DFT results

## intermetallic VGa (Cmcm, No. 63), -1.5% biaxial strain in the (001) plane
r²SCAN+SOC results
average volume per atom: 14 A^3/atom

## magnesium cyanamide (MgCN2) (P6_3/mmc, No. 194), +1.5% shear strain between [1-100] and [11-20]
HSE06+BSE results
binding energy E_b of the lowest-energy direct exciton: 1.182 eV
BSE refractive index at 589 nm: 1.897

## TiSi2C3 (P3m1, No. 156), at 5 GPa
M06-2X results
theoretical minimum direct energy gap: 4.164 eV

## CaPdF6 (Fm-3m)
GLLB-SC results
theoretical E_gap: 3.9 eV

## CsPbBr3 (R-3c), +3% biaxial strain in the (0001) plane
r²SCAN results
average volume per atom: 42 A^3/atom
lab value: unstrained CsPbBr3 (Pnma): volume 39.66 Å³/atom (293 K, diffraction)

## magnesium indium aluminum telluride MgInAlTe4 (I-4, No. 82)
r²SCAN results
average volume per atom: 35 A^3/atom

## hafnium palladium silicide Hf2PdSi2 (Immm, No. 71)
HSE06 results
lowest optical phonon frequency at Γ (imaginary shown as negative): 121.7 cm-1

## OsSi2 (P4/mmm)
LDA results
lowest optical phonon frequency at Γ (imaginary shown as negative): 186.9 cm-1

## Ag4SiGeSe6 (Cm)
r²SCAN results
density: 5.518 g/cm^3
average nearest-neighbor distance: 2.415 Å
a-axis length: 7.402 Å
cell length b: 12.21 Å
c lattice constant: 7.404 Å
β angle of the conventional unit cell: 115.2 deg

## Ag2HgGeSe3Te (Cm)
LDA results
remark: doubtful: it includes the strain energy of another functional's geometry
ΔH_f: -0.1 eV per atom

## ordered Sr2Al0.5Ga1.5O5 (Fmm2, No. 42)
HSE06 results
theoretical minimum direct energy gap: 3.684 eV

## CdBe3SeTe3 (R3m, No. 160)
PBEsol results
remark: without LO-TO splitting
highest optical phonon frequency at Γ: 534 cm-1

## ScAg2CsP2O8 (P-3m1, No. 164)
r²SCAN+D3(BJ)-ATM results
directional harmonic mean hole mass ⟨1/m_h*⟩⁻¹: 4.074 m_0

## ordered AlP0.8As0.2 (I-4m2, No. 119)
LDA results
remark: doubtful: it includes the strain energy of another functional's geometry
ΔH_f: -0.6 eV per atom

## TaTiC2 (Pmmn)
PBEsol results
average volume per atom: 10 A^3/atom

## cubic calcium metasilicate perovskite, +4.5% biaxial strain in the (110) plane, other dimensions held
LDA results
ε_s: 43
lab value: unstrained CaSiO3 (wollastonite, P-1): static permittivity 6.2

## Na2AgRhCl6 (R3)
r²SCAN+D3(BJ) results
remark: doubtful
electron band mass: 3.97 m_0

## intermetallic Pd3Cu (Pmm2, No. 25)
r²SCAN results
average volume per atom: 14 A^3/atom

## ordered Ta0.5Nb0.5P (Pmm2, No. 25), +0.75% biaxial strain in the (010) plane
r²SCAN+rVV10+SOC results
density of states N(E) averaged over approximately E_F ± 0.2 eV: 0.095 states/eV per atom
strain energy: 1.903 meV per atom
average of the two in-plane principal stresses (tension taken as positive): 2.563 GPa

## MgHfAs2 (C2/m)
PBEsol results
density of states N(E) averaged over approximately E_F ± 0.4 eV: 0.205 states/eV per atom

## CdBeSeTe (Pmm2, No. 25)
LDA results
lowest optical phonon frequency at Γ (imaginary shown as negative): 65.86 cm-1

## Al3PAs2 (Imm2), at 2 GPa
PBEsol results
theoretical minimum direct energy gap: 1.413 eV

## PbSr2SiCl2 (C2/c, No. 15)
PET-MAD-S 1.6 (machine-learned potential) results
ΔH_f: -1.5 eV per atom

## ordered Ga1.5Al0.5NP (P3m1, No. 156), +0.75% uniaxial strain along [11-20]
PET-OMat-S (machine-learned potential) results
average volume per atom: 16 A^3/atom